Calculated properties

## an intermediate of the gas-phase silylation Rh(EtCp)(chd) + SiH4 → Rh(SiH3)(chd) + EtCpH, singlet, whose only reacting bonds are the old Rh-C and the new Rh-Si; EtCpH: 1-ethylcyclopentadiene, chd: 1,3-cyclohexadiene
r2SCAN-D4//ωB97X-D3(BJ) results
remark: not checked against measurements
H_rel (298 K, separated reactants as zero): -28.0 kJ/mol

## 4H-carborundum (P63mc, hexagonal), Tc_Si, lowest-energy configuration for each charge state
r²SCAN results
remark: not checked against measurements
(+/0) charge transition level above the VBM: 1.37 eV
pressure dependence of the (+1/0) level above EV, d(ET − EV)/dP: 5 meV/GPa
∂(E_CBM − ε(+1/0))/∂P: -3 meV/GPa

## splitting of chemisorbed AlH(CH3)Cl into adsorbed Al(CH3)Cl and a hydrogen adatom on Al-terminated Al3Ta(110)
rev-vdW-DF2 results
remark: this method puts whole depositions too far uphill
surface reaction energy ΔE, each adsorbate in its own cell: 0.64 eV

## ZnF2(110), ligand transfer F* + Hhfac → hfac* + HF, which hands hfac to a top Zn atom (originally bonded to 5 F), in-plane supercell area: 1.65 nm2
r2SCAN+rVV10 results
remark: the product has a lower form
length of the newly formed O-Zn bond in the product: 1.93 angstrom

## clean TiN(100), bis(ethylbenzene)molybdenum adsorbed on a full inhibitor layer of trimethoxy(propyl)silane (bound by Si(nPr)(OMe)3 → SiC5H13O2* + CH3O*; 1.7 per nm²), 1.78 nm² periodic slab model
optB88-vdW//r2SCAN+rVV10 results
remark: not checked against measurements
energy change on adsorption of the intact molecule (negative if bound): -0.85 eV

## reaction Sc(Me-amd)* → Sc(CH3NC(CH3)NCH2)* + H* on Al/Sc-terminated Al3Sc(111), Me-amd: N,N'-dimethylacetamidinate
RPBE//rev-vdW-DF2 results
remark: this method puts whole depositions too far uphill
surface reaction energy ΔE, each adsorbate in its own cell: 0.46 eV

## monoclinic (P21/c) HfO2 with La on 6.25% and Al on 6.25% of cation sites and compensating vacancies on 3.12% of O sites, no applied stress, one SQS realization with cell contents Hf28La2Al2O62
DFT-LDA results
remark: linear only in small fields
⟨ε^S⟩, static relative permittivity: 19.3
smallest principal component of the clamped static dielectric tensor: 16.5
intermediate principal static dielectric constant at constant strain: 19.8
highest principal component of the static clamped-strain permittivity: 21.7

## elemental silicon, Zn_Si–Al_Si center, charge 0, spin 1/2, about Cs symmetry, nucleus: Si with 4 Si at 2.35 to 2.36 Å, 3.8 Å from the atom with the most spin, mean of 2 alike
PBEsol on HSE06 geometries results
remark: the cell is far too small for this state; the isotropic part lacks core polarization
Fermi-contact hyperfine coupling a for silicon-29: -4.39 MHz
anisotropic part b of the silicon-29 hyperfine interaction (where A∥ = a + 2b): -2.80 MHz

## gas-phase reaction HfCl4 + Si(O)(OSiH3)2 → Hf(OSiCl(OSiH3)2)Cl3, second reactant: a molecular model of a silanone, which is an Si=O; surface modeled: silica
ωB97X-D3(BJ) results
Hf Hirshfeld charge (product): 0.71 e
partial charge on the reaction-site silicon of the product (Hirshfeld): 0.55 e

## PtSi (Pnma), free-standing 0.62 nm diameter [001] nanowire, 12 atoms per repeat, as Pt6Si6, 300 K, current along the wire
PBEsol on rescaled r2SCAN geometries results
remark: not checked against measurements; partly reconstructed from the ideal cut; gapped, so only thermal carriers conduct and the value is very unsure
ballistic Landauer conductance: 0.242 G₀
ballistic conductance per unit area: 0.0623 ×10¹⁵ S/m²
area-normalized ballistic conductance relative to bulk: 0.157
ratio of electrical conductivity to that of the bulk for a common constant relaxation time: 0.0300

## non-crystalline InGaZnO4 carrying 6.9 OH per nm² of surface, Ta atom (in Cl3HOTa; bonded to O and 3 Cl, and to 2 O of the surface) of the adsorbed product of the step O-TaCl4* + H2O → O-TaCl3(OH)* + HCl (earlier: TaCl5 binds at O-H and loses Cl as HCl), adsorbate coverage of 0.86 per nm²
PBEsol ΔSCF on r2SCAN+rVV10 geometries results
remark: its lab check passed, but had no case like this; one small patch, and a learned potential made the glass; the surface is metastable, as it has a lower form; its calibration, in a metal, may not carry over; the product may have lower forms; less sure, as electrons probably drifted into a level that the hole pulls down; less sure for a transition metal in a compound
Ta 4f7/2 BE (vs. E_vac of the adsorbate-free surface, one-point calibration to experiment): 31.10 eV

## gas-phase ion-pair formation e⁻ + SiCl2(OMe) → SiCl(OMe)⁺ + Cl⁻ + e⁻
ωB97M-V//ωB97X-D3(BJ) results
remark: not checked against measurements
Eth (thermochemical, 0 K): 8.13 eV

## ZnO (P63mc), interstitial He at the inversion domain boundary of the type IDB* on (10-10), charge 0
r²SCAN results
Q_Bader(He), lowest-energy fault site: -0.05 e
nearest-neighbor distance of He at the most stable fault site: 2.2 angstrom
net atomic charge of He from Bader analysis, far from the fault: -0.05 e
shortest bond length of He in the bulk-like region away from the fault: 2.143 angstrom
relaxation volume far from the fault: 3.2 Å3

## uncovered TiN(100) compared with amorphous Al2O3 having an OH density of 7.2 nm⁻², initial uptake of bis(cyclopentadienyl)dihydridomolybdenum with no inhibitor, precursor gas at 10 Pa
transition-state theory on optB88-vdW//r2SCAN+rVV10 (no better than guessing on published processes) results
remark: r2SCAN+rVV10 missed its lab check on sticking probabilities; first steps on ideal surfaces, not a film's selectivity; one patch of a glass that a learned potential made; the slab has a lower form; this approach missed its lab check on selectivity; uptake on TiN(100) may be too high
log10(rate on TiN(100) / rate on Al2O3) at 250 °C: 7.7
log10(rate on TiN(100) / rate on Al2O3) at 350 °C: 7.0

## O–Cu pair (neutral atoms, isolated), lowest state identified, atoms colliding head-on, vs. initial relative kinetic energy
scalar-relativistic PBE0 results
remark: not checked against measurements
distance of closest approach at 1 eV: 1.322 angstrom
distance of closest approach at 3 eV: 1.263 angstrom
distance of closest approach at 10 eV: 1.140 angstrom
distance of closest approach at 30 eV: 0.972 angstrom
distance of closest approach at 100 eV: 0.751 angstrom
distance of closest approach at 300 eV: 0.559 angstrom

## iridium monosilicide (Pnma, orthorhombic), (201) face, outer planes as cut: Ir/Si/Si/Ir at depths of 0.0/0.4/0.7/1.1 Å, axes: 5.6 × 3.3 × 6.3 Å
RPBE//rev-vdW-DF2 results
remark: not checked against measurements
workfunction: 4.7 eV
lab value: IrSi (Pnma): work function 5.08 eV (photoemission in UHV)

## S–Zr pair (neutral atoms, isolated), lowest-lying state found, unrestricted orbitals
scalar-relativistic r2SCAN results
remark: spin-contaminated, so the true ground state's may differ
net unpaired electron count at an internuclear distance of 1.1 Å: 0.00
net unpaired electron count at an internuclear distance of 1.2 Å: 0.00

## hydroxylated m-ZrO2(-111) slab with 4.5 bridge-bonded OH per nm² of surface, surface Zr atom (bonded to 6 O, and to C of the adsorbate; 1.6 Å below the adsorbate-free surface's top heavy atom) beside the adsorbed product of the step OH* + aniline → NHPh* + H2O, adsorbate coverage of 0.75 per nm²
r2SCAN on r2SCAN+rVV10 geometries results
remark: the product may have lower forms
ground-state QTAIM charge of Zr: 2.62 e
q_Bader(Zr) with the core hole (hole charge included): 2.65 e

## Si0.5Ge0.5(100)-(2×1) with the single dangling bond of every dimer atom passivated by H, band of the Mo-Cl stretch of Cl bonded to Mo (mixed with the skeletal bend at Mo bonded to Cl, two O and Si; one mode per cell) at the reacting site after the step Si-H* + MoO2Cl2 → Si-MoO2Cl* + HCl, slab model with a cell area of 1.2 nm²
GGA-PBEsol results
remark: one random arrangement of the alloy; the product may have lower forms
vibrational frequency in the harmonic approximation: 428 1/cm

## the aqueous cleavage of the Si-Si bond of Si(SiH3)(OH)2-SiH3 (a cluster model of silicon) by OH⁻, 3 further explicit waters, etchant at 1 mol/L, associative path
LC-ωPBE-D3(BJ)/SMD//B3LYP-D4 results
remark: this method missed its lab check
free energy of the product complex with respect to the isolated reactants at 25 °C: -109.3 kJ/mol

## gaseous Al(CH3CH(CH2)CH3)2Cp
PBE0-D3(BJ) results
shortest Al-C coordination bond length, central Al to ligand C: 1.982 angstrom
r_max(Al–C) between the central atom and its ligands: 2.323 angstrom
IAO partial charge of the central Al atom: 1.10 e
Q_Bader(Al), central atom: 2.31 e

## gaseous MgF, name: magnesium monofluoride
ωB97M-V//ωB97X-D3(BJ) results
Mg-centred 3s character of the orbital holding the additional electron in the structurally relaxed anion: 82 %
fraction of the excess-electron orbital not spanned by the occupied free-atom shells at the anion equilibrium geometry: 13 %
rms radius of the added electron's orbital at the anion equilibrium geometry: 2.3 angstrom

## amorphous In-Ga-Zn oxide (In:Ga:Zn = 5:1:3), O atom (bonded to 2 In and 1 Ga; 3.02 Å from the defect) at an O vacancy (charge 0; the missing O was bonded to 3 In and 1 Ga; nearest metals In at 2.0 Å, In at 2.1 Å, In at 2.3 Å, Ga at 2.6 Å and In at 3.5 Å)
LAK on r2SCAN geometries results
remark: such values missed their lab check; a learned potential made the glass; it may ionize in a larger cell
electric quadrupole coupling constant C_Q of the O-17 nucleus: -3.36 MHz

## RuAl (CsCl-type) Σ9[1-10](221) STGB with Cu on Ru sites, areal solute density 3.75 atoms/nm²
PBEsol + Landauer transport results
remark: the same calculation in r2SCAN missed its lab check on pure metals' clean boundaries; may not be converged
solute-induced increase in specific grain boundary resistance: 0.552 fΩ m²
resistance-area product: 1.37 fΩ m²
average probability of electron reflection: 65.4 %
Landauer–Büttiker conductance per unit area: 0.4768 ×10¹⁵ S/m²